Calculated properties

MgSnAs2 in R3m
functional: DFT-PBEsol
a-axis lattice constant: 4.290 Å
lattice constant c: 20.76 Å

ZrSiTe in P4/nmm
functional: r²SCAN+D3(BJ)
a-axis lattice constant: 3.664 Å
lattice constant c: 9.985 Å
density ρ: 6.118 g/cc
average nearest-neighbor distance: 2.775 Å
avg. interlayer spacing: 9.986 Å
experiment: a = 3.69, c = 9.56 Å (PbFCl type, X-ray diffraction), density = 6.309 g/cm³ (tetragonal, X-ray density from lattice parameters)

CdZnS2 in P3m1, As substituting for S (site 1 of 6), 5.56% As
functional: DFT-PBEsol
a-axis lattice constant: 3.945 Å
lattice constant c: 19.59 Å
doped-site bond distance d_avg, averaged over the 4 nearest neighbours: 2.416 Å
relative change in volume per atom: 0.809 %

monoclinic InSe
functional: PBE+D3(BJ)
a-axis lattice constant: 11.89 Å
unit-cell parameter b: 4.140 Å
lattice constant c: 4.504 Å
density ρ: 6.211 g/cc
average nearest-neighbor distance: 2.689 Å
β (conventional cell): 110.8 deg
experiment: InSe (phase not stated): density = 5560 kg/m³, or 5.56 g/cm³

W3S5Se in Cm
functional: r²SCAN+D3(BJ)
a-axis lattice constant: 12.66 Å
unit-cell parameter b: 3.192 Å
lattice constant c: 9.685 Å
density ρ: 7.918 g/cc
average nearest-neighbor distance: 2.417 Å
β (conventional cell): 122.1 deg

ordered Ge0.2Si0.8C in P3m1, indium-on-germanium substitution (InGe), 1 of 4 replaced
functional: DFT-PBEsol
a-axis lattice constant: 3.116 Å
lattice constant c: 12.85 Å
doped-site bond distance d_avg, averaged over the 4 nearest neighbours: 2.113 Å
relative change in volume per atom: 1.621 %

ordered Cd0.5Zn0.5O in P3m1, gallium-on-zinc substitution (GaZn), 1 of 9 replaced
functional: DFT-PBEsol
a-axis lattice constant: 3.374 Å
lattice constant c: 5.666 Å
doped-site bond distance d_avg, averaged over the 4 nearest neighbours: 1.900 Å
relative change in volume per atom: 0.185 %

rock-salt PbSe in Fm-3m, Ag substituting for Pb, 25% Ag
functional: DFT-PBE
a-axis lattice constant: 6.057 Å
doped-site bond distance d_avg, averaged over the 6 nearest neighbours: 3.028 Å
relative change in volume per atom: -7.592 %

L10 IrMn in P4/mmm
functional: DFT-PBE
a-axis lattice constant: 2.711 Å
lattice constant c: 3.613 Å
experiment: a = 2.726, c = 3.643 Å (diffraction)

Al2O3 in R3m, zinc-on-aluminum substitution (ZnAl) (5-fold site), 1 of 14 replaced
functional: DFT-PBE
a-axis lattice constant: 3.050 Å
lattice constant c: 17.66 Å
doped-site bond distance d_avg, averaged over the 5 nearest neighbours: 1.967 Å
relative change in volume per atom: 1.961 %

Cu3Zn in P-6m2
functional: DFT-PBE
a-axis lattice constant: 2.622 Å
lattice constant c: 8.463 Å

MnPt2Ni9 in P2/m, cobalt-on-platinum substitution (CoPt), 1 of 4 replaced
functional: DFT-PBEsol
a-axis lattice constant: 5.023 Å
unit-cell parameter b: 3.550 Å
lattice constant c: 7.945 Å
doped-site bond distance d_avg, averaged over the 12 nearest neighbours: 2.477 Å
relative change in volume per atom: -1.677 %

Ga2Al3As3Sb2 in P1
functional: DFT-PBEsol
a-axis lattice constant: 4.148 Å
unit-cell parameter b: 4.148 Å
lattice constant c: 17.09 Å

t-ZrO2
functional: DFT (LDA)
a-axis lattice constant: 3.555 Å
lattice constant c: 5.106 Å
experiment: a = 5.11 Å (tetragonal, face-centred fluorite-type cell)

BaZnOS in Cmcm, lanthanum-on-barium substitution (LaBa), 1 of 8 replaced
functional: DFT (r2SCAN)
a-axis lattice constant: 3.997 Å
unit-cell parameter b: 12.69 Å
lattice constant c: 6.071 Å
doped-site bond distance d_avg, averaged over the 4 nearest neighbours: 2.550 Å
relative change in volume per atom: -1.461 %

CoRuAl2 in P4/mmm
functional: DFT-PBEsol
a-axis lattice constant: 2.913 Å
lattice constant c: 5.793 Å
density ρ: 7.226 g/cc
average nearest-neighbor distance: 2.505 Å
minimum nearest-neighbour distance: 2.492 Å